Calculated properties

Ag$_{3}$Ge in Pm-3m / GGA-PBEsol / volume per atom: 17 Å³ per atom
HfWN$_{2}$ in P-6, (10-10) plane strained biaxially by +1.6% / GGA-PBEsol / volume per atom: 12 Å³ per atom
Na$_{2}$VS$_{2}$F in C2/m, P = 8 GPa / HSE (remark: doubtful: it relaxed to a cell whose proportions differ from the given one's by over 8%) / volume per atom: 15 Å³ per atom
Pd$_{2}$SiGe$_{2}$ in R3m / PET-OMat-S (machine-learned potential) / volume per atom: 21 Å³ per atom
TaNbS$_{4}$ in P-3m1 / HSE06+D3(BJ) / volume per atom: 18 Å³ per atom
NaGaTe2 in Cccm, no. 66 / HSE / volume per atom: 32 Å³ per atom
Ru$_{8}$Si in I4/mmm, under uniaxial strain of -2.4% in the [110] direction / GGA-PBEsol / volume per atom: 13 Å³ per atom
Nb6V in C2/m / GGA-PBEsol / volume per atom: 17 Å³ per atom
Hf$_{4}$MgN$_{2}$Se in P-6m2 / r²SCAN / volume per atom: 16 Å³ per atom
Sc$_{2}$VAsO$_{8}$ in I-4 / MACE-MPA-0 (machine-learned potential) / volume per atom: 11 Å³ per atom
NbCu$_{2}$ in Fd-3m / r²SCAN / volume per atom: 14 Å³ per atom
W2Mo2Se3Te5 in Cm / rev-vdW-DF2 / volume per atom: 24 Å³ per atom
LiCo$_{2}$IO$_{6}$ in R3 / r²SCAN / volume per atom: 10 Å³ per atom
AlInSe$_{3}$ in R3m / vdW-DF / volume per atom: 28 Å³ per atom
Rb3TcO4 in I-42m, -2% uniaxial strain along [100] / MACE-MPA-0 (machine-learned potential) / volume per atom: 22 Å³ per atom
In$_{4}$Se$_{3}$ in R-3m / r²SCAN / volume per atom: 26 Å³ per atom
CaAl2SiO6 in Cc / rigid-ion Morse (force field) / volume per atom: 10 Å³ per atom
Sr$_{2}$Cu$_{2}$ZnO$_{2}$Se$_{2}$ in I4/mmm / r²SCAN / volume per atom: 17 Å³ per atom
Ag$_{5}$F$_{4}$I in I4/m, (001) plane strained biaxially by +1.5% / PET-MAD-S 1.6 (machine-learned potential) / volume per atom: 18 Å³ per atom
Ta$_{6}$MoW$_{4}$Ru in Imm2 / GGA-PBEsol / volume per atom: 16 Å³ per atom
Al$_{2}$Ga$_{2}$N$_{2}$PAs in Amm2, ordered, space group Amm2, 50% unlike pairs / GGA-PBEsol / volume per atom: 16 Å³ per atom
CsNa$_{2}$TaSe$_{3}$O in Cm / PET-OMat-S (machine-learned potential) / volume per atom: 30 Å³ per atom
Ti$_{3}$V$_{2}$N$_{4}$ in C2/m, P = 8 GPa / PET-MAD-S 1.6 (machine-learned potential) / volume per atom: 10 Å³ per atom
V$_{2}$CoSn in Immm / r²SCAN / volume per atom: 14 Å³ per atom
MgSn$_{2}$Bi$_{2}$ in R-3m / OFR2 / volume per atom: 29 Å³ per atom
Ru4FeAl3 in P4/mmm, -2.25% uniaxial strain along [001] / GGA-PBEsol / volume per atom: 13 Å³ per atom
Pt$_{2}$In$_{3}$ in P-3m1 / GGA-PBEsol / volume per atom: 20 Å³ per atom
KLiNb2S6 in R3, +3% biaxial strain in the (10-10) plane / r²SCAN / volume per atom: 27 Å³ per atom
NbTiSe$_{4}$ in Cmmm / PET-MAD-S 1.6 (machine-learned potential) / volume per atom: 23 Å³ per atom
Hg$_{8}$SeTe$_{7}$ in Pmm2 / LDA / volume per atom: 34 Å³ per atom
CsLuO$_{2}$ in R-3m / GGA-PBEsol / volume per atom: 17 Å³ per atom
AlAsO4 in C2221 / MS2 / volume per atom: 15 Å³ per atom [experiment: AlAsO4 (P3121): volume 13.63 Å³/atom (293 K, diffraction)]